{"formula": "tetragonal ordered CdSe0.5Te0.5", "sg": "P-4m2", "xc": "LMBJ", "computed minimum vertical band gap [eV]": 1.635}
{"formula": "monoclinic ordered ZnTe0.5Se0.5", "sg": "Cm", "xc": "DFT (r2SCAN)", "ΔE_f [eV per atom]": -0.55}
{"formula": "hexagonal V-Au compound V4Au3", "sg": "P6/mmm", "xc": "DFT (r2SCAN)", "remark": "doubtful: two programs disagree under PBEsol", "average nearest-neighbor distance ⟨d_NN⟩ [Å]": 2.460, "average V nearest-neighbor distance [Å]": 2.358}
{"formula": "monoclinic Ga2Te2Se", "sg": "Cm", "xc": "HSE06+D3(BJ)", "remark": "doubtful: it includes the strain energy of another functional's geometry", "formation energy referenced to the C2/m phases of Ga2Se3 and Ga2Te3 [meV atom⁻¹]": 25.11}
{"formula": "HfZrSi", "sg": "P63/mmc", "xc": "PET-OMat-S (machine-learned potential)", "lowest zone-center optical phonon frequency (negative if imaginary) [cm^-1]": 63.51}
{"formula": "cubic Zr3N4", "xc": "PET-OMat-S (machine-learned potential)", "volume per atom [Å^3/atom]": 11.2, "expt.": "volume 10.94 Å³/atom (diffraction)"}
{"formula": "hexagonal calcium palladium telluride CaPdTe", "sg": "P-6m2", "xc": "PET-MAD-S 1.6 (machine-learned potential)", "polycrystalline shear modulus in the Voigt-Reuss-Hill approximation [GPa]": 27.33, "Hill Young's modulus E_H [GPa]": 72.06, "elastic modulus C11 [GPa]": 143.0, "elastic modulus C12 [GPa]": 87.30, "elastic modulus C13 [GPa]": 21.31, "elastic modulus C33 [GPa]": 91.37}
{"formula": "monoclinic ScGaSe2O6F2", "sg": "Pm", "xc": "HSE06+BSE", "exciton binding energy (lowest direct state) [eV]": 1.232, "E_X (lowest bright state) [eV]": 3.931, "n_BSE(589 nm)": 1.948}